Relaxed structures from a DFT study of Ce on Pb's site in PbTiO3 (P4mm)

They can include metastable forms and reference structures, such as a clean host or a free molecule. Learned potentials proposed many of the starting structures, and made any amorphous part.

A periodic cell (CeO36Pb11Ti12, charge +2), relaxed in r2SCAN with forces of up to 0.16 eV/Å left:
60
Lattice="7.6846 -3.8423 4.4826 3.8423 7.6846 -4.4826 -3.8423 7.6846 4.4826" pbc="T T T"
Ce 3.837 7.677 -4.202
O 3.837 5.823 -2.825
Ti 5.786 5.737 -2.301
O 1.665 1.664 -0.611
O 1.913 9.607 -0.558
O 1.904 5.774 -0.55
O 5.739 5.752 -0.547
Pb 7.67 3.835 0.078
Pb -0.012 3.884 0.097
Pb 3.857 3.874 0.124
Pb 0.005 7.688 0.096
Pb 3.838 7.699 0.13
Pb 7.676 7.694 0.086
Pb -0.025 11.488 0.114
Pb 3.831 11.508 0.114
O -0.012 1.855 1.649
O 1.847 -0.014 1.656
O 5.804 -0.021 1.689
O 3.825 1.878 1.703
O 7.715 1.955 1.667
O 1.886 3.828 1.715
O 5.743 3.837 1.675
O 9.672 3.843 1.651
O 7.711 5.725 1.665
O -0.025 5.782 1.733
O 3.84 5.753 1.708
O 1.936 7.7 1.716
O 5.795 7.709 1.707
O -0.022 9.585 1.747
O 3.858 9.646 1.729
O 1.878 11.543 1.702
Ti 5.781 1.906 2.118
Ti 1.901 5.784 2.146
Ti 5.774 5.776 2.125
Ti 5.815 9.655 2.083
Ti 1.935 1.939 2.152
Ti 9.585 1.887 2.181
Ti 9.582 5.795 2.172
Ti 1.908 9.603 2.177
O 6.027 -2.167 3.841
O 6.047 9.872 3.835
O 1.893 1.894 3.905
O 5.803 1.899 3.872
O 1.923 5.814 3.906
O 5.806 5.776 3.881
O -2.181 6.01 3.856
O 1.917 9.599 3.936
Pb 3.869 3.853 4.441
Pb 0.029 7.67 4.571
Pb 3.831 7.667 4.562
O 3.852 1.927 6.018
O 1.942 3.851 6.024
O 3.855 5.757 6.031
O 5.728 3.846 6.062
O 5.771 0.003 6.204
O 0.001 5.771 6.218
O 5.774 7.684 6.219
Ti 5.726 1.975 6.583
Ti 1.981 5.724 6.57
Ti 5.73 5.717 6.603

A periodic cell (CeO36Pb11Ti12), relaxed in r2SCAN with forces of up to 0.14 eV/Å left:
60
Lattice="7.6846 -3.8423 4.4826 3.8423 7.6846 -4.4826 -3.8423 7.6846 4.4826" pbc="T T T"
Ce 3.835 7.677 -4.28
O 3.829 5.778 -2.794
Ti 5.751 5.763 -2.31
O 1.69 1.713 -0.614
O 1.91 9.613 -0.562
O 1.901 5.782 -0.546
O 5.732 5.756 -0.542
Pb 7.67 3.841 0.095
Pb -0.015 3.884 0.116
Pb 3.845 3.875 0.14
Pb 0 7.701 0.096
Pb 3.824 7.703 0.134
Pb 7.678 7.695 0.091
Pb -0.03 11.511 0.121
Pb 3.815 11.518 0.114
O 7.697 5.759 1.648
O 1.896 -0.004 1.689
O 5.783 -0.007 1.68
O -0.015 1.916 1.673
O 3.827 1.911 1.693
O 7.697 1.938 1.656
O 1.901 3.844 1.702
O 5.745 3.85 1.673
O 9.612 3.849 1.678
O -0.025 5.79 1.718
O 3.839 5.765 1.697
O 1.923 7.704 1.702
O 5.781 7.712 1.689
O -0.023 9.597 1.73
O 3.846 9.644 1.708
O 1.894 11.541 1.689
Ti 5.772 1.921 2.115
Ti 1.9 5.782 2.139
Ti 5.777 5.784 2.116
Ti 5.797 9.652 2.067
Ti 1.905 1.921 2.154
Ti 9.595 1.923 2.171
Ti 9.596 5.775 2.155
Ti 1.902 9.615 2.161
O 5.972 -2.121 3.845
O 5.999 9.835 3.831
O 1.878 1.907 3.919
O 5.799 1.91 3.881
O 1.917 5.817 3.908
O 5.803 5.789 3.883
O -2.153 5.978 3.853
O 1.914 9.609 3.93
Pb 3.858 3.863 4.453
Pb 0.009 7.686 4.592
Pb 3.818 7.679 4.569
O 3.842 1.942 6.017
O 1.933 3.857 6.032
O 3.841 5.76 6.04
O 5.725 3.856 6.062
O 5.746 0.015 6.178
O -0.007 5.761 6.198
O 5.749 7.69 6.197
Ti 5.725 1.967 6.571
Ti 1.947 5.739 6.561
Ti 5.725 5.742 6.588

A periodic cell (CeO36Pb11Ti12, atomic moments summing to 1.8 μB), relaxed in r2SCAN with forces of up to 0.34 eV/Å left:
60
Lattice="7.6846 -3.8423 4.4826 3.8423 7.6846 -4.4826 -3.8423 7.6846 4.4826" pbc="T T T"
Ce 3.838 7.681 -4.381
O 3.839 5.783 -2.799
Ti 5.762 5.756 -2.307
O 1.75 1.752 -0.608
O 1.916 9.602 -0.561
O 1.912 5.77 -0.548
O 5.746 5.752 -0.542
Pb 7.686 3.833 0.099
Pb -0.006 3.863 0.12
Pb 3.852 3.861 0.139
Pb 0.007 7.69 0.1
Pb 3.831 7.692 0.125
Pb 7.685 7.685 0.098
Pb -0.016 11.51 0.12
Pb 3.826 11.515 0.118
O 1.89 -0.01 1.689
O 5.791 -0.008 1.679
O -0.007 1.902 1.683
O 3.831 1.898 1.697
O 7.706 1.934 1.665
O 1.909 3.833 1.707
O 5.752 3.84 1.677
O 9.629 3.839 1.682
O 7.703 5.745 1.66
O -0.01 5.774 1.713
O 3.843 5.756 1.699
O 1.93 7.693 1.706
O 5.785 7.697 1.687
O -0.01 9.594 1.721
O 3.846 9.63 1.703
O 1.9 11.536 1.693
Ti 5.777 1.914 2.12
Ti 1.91 5.774 2.149
Ti 5.778 5.774 2.122
Ti 5.792 9.635 2.076
Ti 1.913 1.915 2.161
Ti 9.605 1.915 2.171
Ti 9.605 5.764 2.157
Ti 1.912 9.606 2.163
O 5.937 -2.082 3.849
O 5.954 9.785 3.84
O 1.898 1.9 3.924
O 5.799 1.905 3.885
O 1.926 5.803 3.916
O 5.803 5.777 3.889
O -2.097 5.93 3.858
O 1.921 9.604 3.931
Pb 3.863 3.852 4.478
Pb 0.011 7.68 4.591
Pb 3.83 7.675 4.573
O 3.849 1.933 6.051
O 1.935 3.849 6.056
O 5.74 3.848 6.085
O 3.851 5.754 6.065
O 5.758 -0.001 6.18
O -0.005 5.764 6.195
O 5.763 7.689 6.192
Ti 5.742 1.95 6.577
Ti 1.95 5.741 6.568
Ti 5.743 5.742 6.593

A periodic cell (CeO36Pb11Ti12, charge +1, atomic moments summing to 1 μB), relaxed in r2SCAN with forces of up to 0.20 eV/Å left:
60
Lattice="7.6846 -3.8423 4.4826 3.8423 7.6846 -4.4826 -3.8423 7.6846 4.4826" pbc="T T T"
Ce 3.854 7.678 -4.336
O 3.843 5.775 -2.794
Ti 5.762 5.756 -2.307
O 1.747 1.74 -0.625
O 1.918 5.777 -0.553
O 1.925 9.602 -0.566
O 5.742 5.755 -0.546
Pb 7.688 3.837 0.103
Pb 0.003 3.868 0.119
Pb 3.858 3.864 0.142
Pb 0.019 7.693 0.089
Pb 3.836 7.691 0.122
Pb 7.689 7.685 0.097
Pb -0.011 11.511 0.123
Pb 3.826 11.514 0.122
O 1.91 -0.01 1.698
O 5.797 -0.01 1.69
O -0.001 1.902 1.679
O 3.835 1.9 1.708
O 7.709 1.935 1.669
O 1.907 3.834 1.715
O 5.754 3.841 1.686
O 9.63 3.841 1.676
O 7.707 5.746 1.665
O -0.007 5.784 1.717
O 3.846 5.755 1.708
O 1.936 7.696 1.711
O 5.79 7.7 1.693
O -0.006 9.586 1.725
O 3.855 9.636 1.714
O 1.903 11.536 1.698
Ti 5.781 1.913 2.127
Ti 5.781 5.777 2.122
Ti 5.8 9.637 2.07
Ti 1.917 1.914 2.162
Ti 9.609 1.916 2.171
Ti 1.914 5.776 2.15
Ti 9.608 5.773 2.157
Ti 1.915 9.606 2.166
O 5.963 -2.102 3.836
O -2.099 5.945 3.845
O 5.981 9.799 3.825
O 1.897 1.896 3.921
O 5.806 1.905 3.885
O 1.929 5.805 3.911
O 5.809 5.779 3.881
O 1.923 9.605 3.927
Pb 3.866 3.854 4.463
Pb 0.005 7.681 4.597
Pb 3.831 7.677 4.574
O 3.854 1.93 6.037
O 1.949 3.849 6.047
O 5.738 3.848 6.074
O 3.856 5.755 6.054
O 5.768 0 6.187
O 0.001 5.758 6.204
O 5.768 7.688 6.197
Ti 5.745 1.958 6.573
Ti 1.958 5.737 6.563
Ti 5.749 5.742 6.586

A periodic cell (CeO69Pb22Ti23, charge +2), relaxed in r2SCAN:
115
Lattice="-11.5269 3.8423 0 0 -11.5269 4.4826 -3.8423 7.6846 8.9651" pbc="T T T"
Ce -11.524 3.838 0.262
O -9.677 3.84 1.644
O -3.822 -1.881 1.691
O -9.627 0.021 1.687
O -5.782 0.006 1.672
O -1.838 0 1.655
O -3.814 1.889 1.684
O -11.522 1.995 1.659
O -7.697 1.958 1.676
Ti -9.61 -1.933 2.146
Ti -5.764 -1.918 2.135
Ti -5.76 1.924 2.127
Ti -1.938 -1.946 2.17
Ti -9.573 1.904 2.162
Ti -1.931 1.944 2.161
O -9.86 -6.028 3.849
O -5.735 -5.796 3.914
O -1.902 -5.765 3.909
O -9.609 -1.921 3.902
O -5.78 -1.933 3.892
O -1.916 -1.918 3.92
O -9.589 1.931 3.912
O -5.764 1.937 3.88
O -1.909 1.935 3.912
O -9.589 5.766 3.902
Pb -7.655 -7.692 4.543
Pb -3.847 -7.657 4.584
Pb -11.51 -3.809 4.551
Pb -7.647 -3.804 4.587
Pb -3.827 -3.837 4.606
Pb -11.51 0.017 4.606
Pb -7.675 0.021 4.602
Pb -3.84 0.011 4.617
Pb -3.842 3.829 4.584
Pb -11.512 3.865 4.63
Pb -7.665 3.865 4.633
O -5.737 -7.697 6.126
O -1.879 -7.71 6.148
O -11.519 -5.839 6.133
O -7.699 -5.809 6.141
O -7.685 -1.942 6.146
O -3.828 -5.785 6.165
O -9.618 -3.865 6.154
O -5.773 -3.853 6.161
O -1.908 -3.841 6.187
O -11.508 -1.925 6.15
O -3.84 -1.923 6.19
O -9.59 0.007 6.197
O -5.768 0.008 6.18
O -11.507 1.933 6.188
O -7.671 1.939 6.191
O -3.841 1.922 6.192
O -13.443 3.855 6.183
O -9.591 3.861 6.206
O -5.739 3.87 6.226
O -11.523 5.777 6.203
O -7.659 5.797 6.239
O -13.463 7.71 6.226
Ti -5.764 -5.778 6.599
Ti -1.895 -5.766 6.609
Ti -9.577 -5.742 6.633
Ti -9.598 -1.914 6.621
Ti -5.763 -1.907 6.621
Ti -1.903 -1.906 6.629
Ti -9.589 1.934 6.649
Ti -13.446 5.779 6.649
Ti -5.711 5.813 6.588
Ti -5.758 1.936 6.653
Ti -9.596 5.779 6.658
O -5.491 6.032 8.343
O -13.707 9.869 8.338
O -5.785 -5.795 8.352
O -13.41 -1.947 8.363
O -9.597 -1.926 8.379
O -5.788 -1.901 8.375
O -13.414 1.946 8.385
O -9.579 1.947 8.411
O -5.758 1.922 8.412
O -13.449 5.764 8.411
O -9.621 5.797 8.42
Pb -3.835 -3.844 8.923
Pb -7.706 7.686 9.049
Pb -11.531 -3.821 9.116
Pb -7.698 -3.835 9.067
Pb -11.494 -0.005 9.059
Pb -7.665 -0.018 9.102
Pb -3.839 0.007 9.053
Pb -11.541 3.825 9.092
Pb -7.714 3.802 9.092
Pb -3.84 3.809 9.06
Pb -11.511 7.646 9.077
O -3.838 -5.738 10.518
O -5.732 -3.843 10.516
O -3.837 -1.942 10.519
O -13.465 0 10.516
O -9.611 -3.833 10.674
O -11.541 -1.895 10.709
O -7.659 -1.945 10.708
O -9.58 -0.002 10.669
O -5.741 -0.022 10.709
O -11.536 1.902 10.712
O -7.67 1.939 10.659
O -3.839 1.926 10.652
O -13.459 3.823 10.705
O -9.59 3.843 10.66
O -5.733 3.863 10.662
O -11.531 5.776 10.651
Ti -5.71 -1.972 11.064
Ti -13.488 -1.871 11.064
Ti -9.596 -1.921 11.13
Ti -13.486 1.872 11.058
Ti -9.605 1.911 11.119
Ti -5.752 1.909 11.117
O -5.497 -2.191 12.82
O -9.596 -1.924 12.889

A periodic cell (CeO69Pb22Ti23), relaxed in r2SCAN:
115
Lattice="-11.5269 3.8423 0 0 -11.5269 4.4826 -3.8423 7.6846 8.9651" pbc="T T T"
Ce -11.525 3.84 0.159
O -3.829 -1.905 1.668
O -9.609 0.013 1.668
O -5.772 0.004 1.668
O -1.89 0.005 1.664
O -11.52 1.949 1.668
O -7.688 1.94 1.662
O -3.826 1.914 1.662
O -9.628 3.846 1.659
Ti -9.605 -1.919 2.134
Ti -5.755 -1.919 2.126
Ti -1.915 -1.916 2.148
Ti -9.599 1.929 2.145
Ti -5.76 1.927 2.118
Ti -1.914 1.926 2.141
O -9.808 -5.968 3.855
O -5.74 -5.778 3.904
O -1.912 -5.747 3.899
O -9.603 -1.906 3.895
O -5.767 -1.926 3.888
O -1.914 -1.912 3.908
O -9.597 1.933 3.905
O -5.761 1.937 3.879
O -1.913 1.932 3.902
O -9.597 5.767 3.899
Pb -7.661 -7.687 4.568
Pb -3.846 -7.662 4.589
Pb -11.516 -3.809 4.566
Pb -7.66 -3.812 4.587
Pb -3.828 -3.833 4.589
Pb -11.516 0.017 4.59
Pb -7.679 0.02 4.582
Pb -3.837 0.009 4.595
Pb -3.839 3.829 4.572
Pb -11.517 3.858 4.612
Pb -7.675 3.857 4.606
O -5.745 -7.684 6.131
O -1.903 -7.691 6.135
O -11.522 -5.785 6.14
O -7.691 -5.775 6.132
O -9.604 -3.849 6.138
O -11.515 -1.914 6.147
O -7.681 -1.926 6.137
O -3.835 -5.767 6.152
O -5.766 -3.839 6.15
O -1.913 -3.836 6.171
O -3.838 -1.916 6.172
O -9.593 0.007 6.171
O -5.765 0.009 6.158
O -11.515 1.93 6.171
O -7.675 1.935 6.17
O -3.84 1.922 6.171
O -13.443 3.852 6.168
O -9.595 3.854 6.181
O -5.747 3.86 6.197
O -11.525 5.773 6.178
O -7.669 5.786 6.206
O -13.458 7.7 6.2
Ti -9.601 -5.76 6.621
Ti -5.769 -5.766 6.592
Ti -1.905 -5.766 6.601
Ti -9.6 -1.918 6.605
Ti -5.762 -1.906 6.608
Ti -1.909 -1.911 6.618
Ti -9.595 1.926 6.626
Ti -5.759 1.93 6.63
Ti -13.447 5.774 6.632
Ti -9.6 5.774 6.634
Ti -5.728 5.797 6.58
O -5.553 5.971 8.342
O -13.651 9.813 8.34
O -5.782 -5.78 8.353
O -13.424 -1.941 8.361
O -9.598 -1.927 8.369
O -5.781 -1.904 8.369
O -13.425 1.937 8.379
O -9.59 1.932 8.39
O -5.759 1.913 8.392
O -13.449 5.757 8.395
O -9.62 5.783 8.397
Pb -3.839 -3.844 8.95
Pb -11.53 -3.831 9.091
Pb -7.7 -3.838 9.058
Pb -11.502 -0.004 9.057
Pb -7.671 -0.009 9.086
Pb -3.84 0.012 9.058
Pb -11.534 3.834 9.083
Pb -7.703 3.819 9.088
Pb -3.841 3.824 9.071
Pb -11.515 7.663 9.082
Pb -7.705 7.69 9.06
O -3.84 -5.743 10.542
O -5.739 -3.842 10.544
O -3.84 -1.939 10.546
O -13.465 -0.001 10.544
O -7.678 1.931 10.64
O -3.839 1.925 10.645
O -9.597 3.84 10.644
O -5.753 3.856 10.639
O -11.524 5.769 10.638
O -9.61 -3.836 10.653
O -11.536 -1.903 10.681
O -7.669 -1.938 10.682
O -9.588 -0.003 10.652
O -5.749 -0.012 10.683
O -11.533 1.905 10.685
O -13.455 3.83 10.682
Ti -5.73 -1.952 11.06
Ti -13.476 -1.887 11.061
Ti -9.6 -1.92 11.114
Ti -13.475 1.89 11.058
Ti -9.606 1.915 11.106
Ti -5.757 1.924 11.102
O -5.555 -2.127 12.823
O -9.599 -1.922 12.875

A periodic cell (CeO69Pb22Ti23, charge +1, atomic moments summing to 1 μB), relaxed in r2SCAN:
115
Lattice="-11.5269 3.8423 0 0 -11.5269 4.4826 -3.8423 7.6846 8.9651" pbc="T T T"
Ce -11.524 3.83 0.083
O -1.893 0.002 1.646
O -7.695 1.938 1.648
O -11.525 1.96 1.645
O -9.632 3.845 1.638
O -3.834 -1.902 1.656
O -9.616 0.017 1.65
O -5.778 0.005 1.651
O -3.832 1.912 1.653
Ti -9.608 -1.918 2.111
Ti -5.763 -1.919 2.108
Ti -1.921 -1.916 2.131
Ti -9.602 1.926 2.127
Ti -5.765 1.925 2.102
Ti -1.917 1.922 2.124
O -9.77 -5.925 3.832
O -5.746 -5.776 3.875
O -1.916 -5.752 3.873
O -9.606 -1.911 3.867
O -5.772 -1.926 3.865
O -1.918 -1.917 3.886
O -9.601 1.928 3.881
O -5.766 1.933 3.859
O -1.917 1.93 3.881
O -9.599 5.766 3.878
Pb -7.666 -7.686 4.548
Pb -3.845 -7.671 4.567
Pb -11.522 -3.821 4.55
Pb -7.671 -3.824 4.565
Pb -3.837 -3.838 4.569
Pb -11.52 0.011 4.57
Pb -7.682 0.012 4.563
Pb -3.842 0.006 4.573
Pb -3.844 3.832 4.55
Pb -11.521 3.853 4.579
Pb -7.68 3.852 4.581
O -5.75 -7.687 6.117
O -1.906 -7.697 6.122
O -11.524 -5.793 6.129
O -7.695 -5.779 6.119
O -3.838 -5.774 6.136
O -9.611 -3.853 6.125
O -5.771 -3.844 6.133
O -11.519 -1.92 6.132
O -7.686 -1.932 6.123
O -5.768 0.006 6.142
O -3.843 1.922 6.148
O -13.447 3.849 6.145
O -1.918 -3.842 6.153
O -3.843 -1.92 6.152
O -9.598 0.004 6.152
O -11.519 1.927 6.15
O -7.679 1.932 6.15
O -9.6 3.852 6.157
O -5.752 3.857 6.169
O -11.527 5.773 6.153
O -7.675 5.784 6.174
O -13.459 7.698 6.166
Ti -9.604 -5.761 6.605
Ti -5.768 -5.766 6.577
Ti -1.909 -5.765 6.586
Ti -9.602 -1.918 6.588
Ti -5.765 -1.91 6.59
Ti -1.913 -1.913 6.597
Ti -9.598 1.927 6.606
Ti -5.761 1.929 6.607
Ti -13.447 5.771 6.602
Ti -9.605 5.774 6.609
Ti -5.742 5.79 6.558
O -5.781 -5.78 8.334
O -13.43 -1.939 8.343
O -9.602 -1.926 8.347
O -5.779 -1.908 8.348
O -5.595 5.94 8.318
O -13.616 9.776 8.314
O -13.431 1.936 8.356
O -9.596 1.932 8.366
O -5.761 1.92 8.366
O -13.45 5.76 8.362
O -9.62 5.782 8.368
Pb -3.839 -3.841 8.942
Pb -7.699 -3.836 9.033
Pb -11.507 0.002 9.033
Pb -3.84 0.012 9.031
Pb -11.532 3.841 9.049
Pb -3.843 3.826 9.043
Pb -7.705 7.689 9.04
Pb -11.528 -3.832 9.059
Pb -7.676 -0.001 9.056
Pb -7.698 3.831 9.062
Pb -11.521 7.672 9.052
O -3.841 -5.738 10.545
O -5.74 -3.842 10.538
O -3.839 -1.94 10.544
O -13.469 0.001 10.546
O -9.61 -3.835 10.631
O -9.591 0 10.629
O -7.678 1.937 10.62
O -3.841 1.928 10.623
O -13.455 3.837 10.649
O -9.6 3.844 10.623
O -5.751 3.861 10.62
O -11.529 5.775 10.617
O -11.534 -1.903 10.651
O -7.673 -1.933 10.651
O -5.752 -0.004 10.652
O -11.531 1.911 10.652
Ti -13.468 -1.899 11.038
Ti -5.74 -1.942 11.038
Ti -13.467 1.901 11.038
Ti -9.602 -1.92 11.09
Ti -9.605 1.917 11.082
Ti -5.759 1.925 11.081
O -5.596 -2.087 12.797
O -9.603 -1.923 12.847

A periodic cell (CeO36Pb11Ti12, charge +2), relaxed in HSE06 with forces of up to 0.15 eV/Å left:
60
Lattice="7.6846 -3.8423 4.4826 3.8423 7.6846 -4.4826 -3.8423 7.6846 4.4826" pbc="T T T"
Ce 3.837 7.674 -4.156
O 3.833 5.835 -2.835
Ti 5.79 5.733 -2.304
O 1.648 1.646 -0.64
O 1.903 5.771 -0.586
O 5.741 5.752 -0.589
O 1.913 9.608 -0.6
Pb 7.669 3.83 0.113
Pb -0.016 3.886 0.141
Pb 0.005 7.694 0.126
Pb 7.677 7.697 0.124
Pb 3.836 11.508 0.15
Pb 3.862 3.872 0.164
Pb 3.841 7.704 0.173
Pb -0.024 11.486 0.151
O 1.83 -0.015 1.643
O -0.012 1.84 1.634
O 9.689 3.839 1.635
O 5.808 -0.024 1.69
O 3.824 1.876 1.701
O 7.715 1.952 1.67
O 1.885 3.829 1.711
O 5.743 3.833 1.67
O 7.71 5.724 1.665
O -0.032 5.791 1.734
O 3.838 5.754 1.699
O 1.934 7.702 1.71
O 5.798 7.711 1.709
O -0.026 9.582 1.746
O 3.862 9.651 1.729
O 1.879 11.544 1.699
Ti 5.781 1.905 2.129
Ti 5.772 5.776 2.129
Ti 5.822 9.664 2.091
Ti 1.937 1.942 2.154
Ti 9.58 1.882 2.183
Ti 1.898 5.788 2.154
Ti 9.578 5.798 2.167
Ti 1.908 9.602 2.179
O 6.046 -2.185 3.809
O 5.805 1.899 3.843
O 5.804 5.777 3.845
O -2.197 6.026 3.83
O 6.064 9.888 3.804
O 1.896 1.896 3.867
O 1.92 5.815 3.873
O 1.917 9.595 3.899
Pb 3.869 3.857 4.46
Pb 0.034 7.671 4.612
Pb 3.829 7.666 4.595
O 3.852 1.93 6.009
O 1.946 3.853 6.014
O 3.858 5.756 6.025
O 5.729 3.845 6.052
O 5.766 0.005 6.208
O 0.004 5.77 6.223
O 5.771 7.679 6.225
Ti 5.716 1.983 6.599
Ti 1.989 5.717 6.579
Ti 5.725 5.708 6.615

A periodic cell (CeO36Pb11Ti12, charge +1, net moment 1 μB), relaxed in HSE06:
60
Lattice="7.6846 -3.8423 4.4826 3.8423 7.6846 -4.4826 -3.8423 7.6846 4.4826" pbc="T T T"
Ce 3.843 7.682 -4.361
O 3.842 5.788 -2.805
Ti 5.763 5.76 -2.302
O 1.747 1.742 -0.653
O 1.919 5.777 -0.588
O 5.746 5.756 -0.583
O 1.925 9.601 -0.599
Pb 7.684 3.833 0.139
Pb 0.018 7.695 0.126
Pb 3.837 7.691 0.148
Pb 7.691 7.683 0.129
Pb 3.827 11.52 0.148
Pb 0.007 3.863 0.155
Pb 3.86 3.86 0.171
Pb -0.007 11.513 0.154
O 1.892 -0.006 1.68
O 5.795 -0.011 1.684
O 0.001 1.891 1.671
O 3.837 1.9 1.702
O 7.707 1.932 1.672
O 1.911 3.837 1.71
O 5.757 3.838 1.681
O 9.637 3.839 1.667
O 7.707 5.745 1.667
O -0.008 5.781 1.714
O 3.849 5.758 1.698
O 1.937 7.697 1.703
O 5.79 7.697 1.689
O -0.008 9.591 1.721
O 3.857 9.636 1.704
O 1.904 11.539 1.693
Ti 5.781 1.913 2.139
Ti 5.783 5.773 2.136
Ti 5.797 9.633 2.08
Ti 1.92 1.919 2.169
Ti 9.609 1.918 2.176
Ti 1.917 5.779 2.158
Ti 9.611 5.767 2.165
Ti 1.918 9.608 2.169
O 5.95 -2.091 3.81
O -2.096 5.937 3.821
O 5.969 9.788 3.797
O 1.904 1.901 3.887
O 5.804 1.907 3.856
O 1.93 5.801 3.878
O 5.804 5.775 3.854
O 1.924 9.602 3.888
Pb 3.864 3.854 4.495
Pb 0.01 7.685 4.633
Pb 3.835 7.681 4.607
O 3.855 1.933 6.052
O 1.951 3.849 6.06
O 5.734 3.845 6.089
O 3.853 5.751 6.068
O 5.768 -0.001 6.183
O 0.002 5.761 6.197
O 5.768 7.686 6.194
Ti 5.748 1.951 6.585
Ti 1.952 5.74 6.575
Ti 5.75 5.743 6.596

A periodic cell (CeO36Pb11Ti12), relaxed in HSE06:
60
Lattice="7.6846 -3.8423 4.4826 3.8423 7.6846 -4.4826 -3.8423 7.6846 4.4826" pbc="T T T"
Ce 3.835 7.69 -4.272
O 3.827 5.774 -2.798
Ti 5.747 5.769 -2.313
O 1.695 1.717 -0.639
O 1.905 5.788 -0.584
O 5.732 5.766 -0.581
O 1.911 9.607 -0.595
Pb 7.663 3.845 0.13
Pb 0.004 7.701 0.124
Pb 7.676 7.698 0.124
Pb 3.818 11.515 0.145
Pb -0.013 3.886 0.153
Pb 3.85 3.88 0.167
Pb 3.831 7.707 0.162
Pb -0.024 11.504 0.16
O 1.903 -0.001 1.684
O 5.782 -0.011 1.681
O -0.016 1.925 1.675
O 3.833 1.917 1.684
O 7.689 1.933 1.657
O 9.607 3.848 1.676
O 1.907 3.854 1.693
O 5.749 3.852 1.672
O -0.026 5.793 1.717
O 3.84 5.772 1.689
O 7.689 5.764 1.652
O 1.925 7.706 1.696
O 5.783 7.716 1.692
O -0.027 9.592 1.73
O 3.85 9.643 1.709
O 1.897 11.536 1.685
Ti 1.903 1.921 2.148
Ti 5.769 1.92 2.12
Ti 1.901 5.785 2.142
Ti 5.775 5.787 2.119
Ti 5.798 9.654 2.081
Ti 9.597 1.925 2.167
Ti 9.599 5.771 2.155
Ti 1.904 9.617 2.162
O 5.965 -2.117 3.816
O 5.794 1.915 3.847
O 5.797 5.782 3.846
O -2.146 5.97 3.827
O 5.993 9.831 3.806
O 1.886 1.907 3.88
O 1.918 5.808 3.869
O 1.915 9.609 3.889
Pb 3.852 3.857 4.479
Pb 0.014 7.687 4.633
Pb 3.821 7.679 4.61
O 3.84 1.945 6.029
O 1.937 3.853 6.037
O 3.835 5.753 6.048
O 5.725 3.849 6.068
O 5.746 0.019 6.178
O -0.003 5.758 6.193
O 5.742 7.678 6.199
Ti 5.721 1.962 6.582
Ti 1.941 5.733 6.569
Ti 5.72 5.736 6.599

A periodic cell (CeO36Pb11Ti12, net moment 2 μB), relaxed in HSE06:
60
Lattice="7.6846 -3.8423 4.4826 3.8423 7.6846 -4.4826 -3.8423 7.6846 4.4826" pbc="T T T"
Ce 3.841 7.68 -4.361
O 3.836 5.78 -2.803
Ti 5.758 5.762 -2.309
O 1.742 1.741 -0.645
O 1.913 5.773 -0.586
O 5.747 5.755 -0.581
O 1.919 9.601 -0.597
Pb 7.681 3.834 0.135
Pb 0.01 7.693 0.135
Pb 7.686 7.68 0.134
Pb -0.003 3.863 0.158
Pb 3.854 3.86 0.169
Pb 3.834 7.692 0.154
Pb -0.013 11.509 0.161
Pb 3.824 11.518 0.154
O 1.893 -0.005 1.681
O 5.791 -0.007 1.679
O -0.005 1.901 1.672
O 3.831 1.901 1.696
O 7.703 1.935 1.669
O 1.91 3.833 1.704
O 5.751 3.839 1.676
O 9.626 3.841 1.671
O 7.702 5.743 1.666
O -0.011 5.775 1.712
O 3.844 5.755 1.693
O 1.93 7.694 1.701
O 5.786 7.693 1.686
O -0.01 9.593 1.719
O 3.848 9.63 1.698
O 1.902 11.54 1.692
Ti 5.776 1.913 2.13
Ti 5.777 5.773 2.13
Ti 5.792 9.633 2.078
Ti 1.913 1.917 2.161
Ti 9.606 1.918 2.171
Ti 1.91 5.777 2.152
Ti 9.607 5.763 2.159
Ti 1.914 9.608 2.164
O 5.943 -2.091 3.818
O -2.101 5.934 3.831
O 5.961 9.79 3.807
O 1.902 1.903 3.887
O 5.796 1.907 3.855
O 1.925 5.8 3.882
O 5.797 5.773 3.857
O 1.922 9.602 3.894
Pb 3.859 3.852 4.503
Pb 0.011 7.684 4.633
Pb 3.83 7.68 4.61
O 3.849 1.934 6.055
O 1.94 3.849 6.063
O 5.734 3.845 6.091
O 3.849 5.751 6.069
O 5.759 -0.004 6.179
O -0.007 5.765 6.193
O 5.761 7.69 6.191
Ti 5.742 1.947 6.584
Ti 1.947 5.741 6.571
Ti 5.744 5.743 6.593

A periodic cell (CeO36Pb11Ti12, charge +2), relaxed in DD-RSH-CAM with forces of up to 0.26 eV/Å left:
60
Lattice="7.6846 -3.8423 4.4826 3.8423 7.6846 -4.4826 -3.8423 7.6846 4.4826" pbc="T T T"
Ce 3.827 7.67 -4.172
O 3.833 5.827 -2.832
Ti 5.79 5.732 -2.302
O 1.634 1.628 -0.659
O 1.907 5.773 -0.596
O 5.737 5.751 -0.599
O 1.915 9.607 -0.612
Pb 7.675 3.832 0.133
Pb 0.008 7.698 0.138
Pb 7.674 7.704 0.14
Pb -0.019 3.89 0.16
Pb 3.869 3.88 0.188
Pb 3.839 7.708 0.19
Pb -0.026 11.482 0.167
Pb 3.837 11.499 0.164
O 1.832 -0.015 1.645
O -0.011 1.844 1.636
O 9.683 3.841 1.639
O 5.811 -0.025 1.691
O 3.823 1.875 1.7
O 7.714 1.95 1.676
O 1.885 3.83 1.711
O 5.747 3.836 1.669
O 7.71 5.728 1.669
O -0.028 5.794 1.735
O 3.843 5.757 1.698
O 1.934 7.702 1.714
O 5.804 7.713 1.707
O 3.864 9.655 1.729
O 1.877 11.542 1.707
O -0.027 9.582 1.751
Ti 5.78 1.906 2.125
Ti 5.776 5.779 2.133
Ti 5.825 9.666 2.092
Ti 1.938 1.943 2.152
Ti 9.58 1.884 2.184
Ti 1.902 5.789 2.155
Ti 9.578 5.8 2.168
Ti 1.909 9.6 2.183
O 6.057 -2.2 3.789
O 5.802 1.902 3.827
O 5.8 5.775 3.836
O -2.212 6.043 3.807
O 6.073 9.9 3.786
O 1.897 1.896 3.854
O 1.926 5.816 3.861
O 1.918 9.593 3.889
Pb 3.87 3.856 4.458
Pb 0.037 7.666 4.633
Pb 3.824 7.659 4.609
O 3.851 1.934 6.005
O 5.728 3.846 6.046
O 1.945 3.851 6.008
O 3.855 5.753 6.021
O 5.765 0.007 6.207
O 0.002 5.764 6.224
O 5.768 7.679 6.231
Ti 5.715 1.986 6.592
Ti 1.988 5.711 6.576
Ti 5.719 5.704 6.612
